crystal, symmetry, case, method, remark, result, lab value
Tl6SI4, P4/mnc, -, HSE06, -, calculated energy gap 2.34 eV, band gap 2.04 eV
cubic ZrN, -, -, r2SCAN0, -, lattice parameter along the a axis 4.563 Å, "a = 4.576 Å (cubic, combustion-synthesized powder)"
alpha-BiB3O6, C2, -, r2SCANh, -, calculated min. direct gap 5.80 eV, -
CdO, Fm-3m, -, r2SCAN0, -, highest vibrational frequency at Γ including longitudinal-transverse optical splitting 500 cm^-1; LO(Γ) frequency 500 cm^-1, zone-centre LO phonon 527 cm⁻¹ (cubic)
Co2SiO4, Pnma, -, RPBE, -, calculated energy gap 0.36 eV, -
K2FeGe3Se8, P21, -, rev-vdW-DF2, in its own antiferromagnetic order, magnetic moment 0.00 μ_B/atom, -
ScCu2, I4/mmm, -, MS2, -, lattice parameter along the a axis 3.258 Å; unit-cell parameter c 8.330 Å, -
Sc3CrO6, R-3, -, vdW-DF3-opt2, -, heat of formation -3.38 eV per atom, -
KGaSnSe4, I222, -, HSEsol, -, average volume per atom 30.8 Å3/atom, -
BaLa2In2S7, Pbam, -, optB88-vdW, -, lattice parameter along the a axis 11.651 Å; unit cell dimension b 12.477 Å; unit-cell parameter c 4.085 Å, -
perovskite KZnF3, Pm-3m, -, vdW-DF3-opt2, -, lattice parameter along the a axis 4.067 Å, a = 4.05 Å
aragonite CaCO3, Pnma, -, r2SCANh, -, calculated energy gap 5.92 eV, -
beta-Ag2MoO4, -, -, HSEsol, -, calculated energy gap 3.52 eV, "optical gap 3.38 eV (the highest of five samples, the lowest being 3.30 eV, at an unstated temperature, by diffuse reflectance, on a powder)"
KSb5S8, Pc, -, r2SCANh, -, lattice parameter along the a axis 8.352 Å; unit cell dimension b 19.757 Å; unit-cell parameter c 12.371 Å; lattice parameter β 131.56 deg, -
Magnéli phase Ti4O7, -, -, MS2, -, "lattice parameter along the a axis 5.622 Å; unit cell dimension b 6.888 Å; unit-cell parameter c 7.169 Å; unit cell angle ∠(b, c) 63.55 deg; lattice parameter β 70.64 deg; interaxial angle gamma 75.03 deg", "a = 5.593 Å (X-ray diffraction, on the paper's own axes)"
PrScO3, Pnma, -, r2SCAN+D4, -, average volume per atom 13.1 Å3/atom, "volume 13.01 Å³/atom (298 K, diffraction)"
bixbyite In2O3, -, -, vdW-DF2, -, calculated energy gap 0.62 eV, optical gap 3.75 eV (undoped)
Tl3AsSe3, R3m, lattice parameters and atomic positions from r2SCAN+rVV10, DD-r2SCANH with spin-orbit coupling, -, calculated min. direct gap 1.07 eV, band gap 1.3 eV
Bi3O4Cl, C2/c, r2SCAN-optimized structure, G0W0@r2SCAN, -, calculated min. direct gap 4.10 eV, -
Ba3V4O13, C2/c, -, HSEsol, -, high-frequency dielectric constant 3.21, -
rhombohedral perovskite CsGeI3, -, -, RPBE, it relaxed far from the starting structure, heat of formation -0.86 eV per atom, -
hexagonal Ce2O3, -, DFT+U geometry obtained with the r2SCAN functional, B3LYP, -, calculated energy gap 3.21 eV, band gap 2.4 eV
CsCl-type LaAg, -, -, r2SCANh, -, K0 56 GPa, "bulk modulus 48.9 GPa (270 K, from measured elastic constants)"
FeSi-type RuGe, -, -, B3LYP, -, lattice parameter along the a axis 4.922 Å, "a = 4.846 Å (FeSi type, x-ray diffraction)"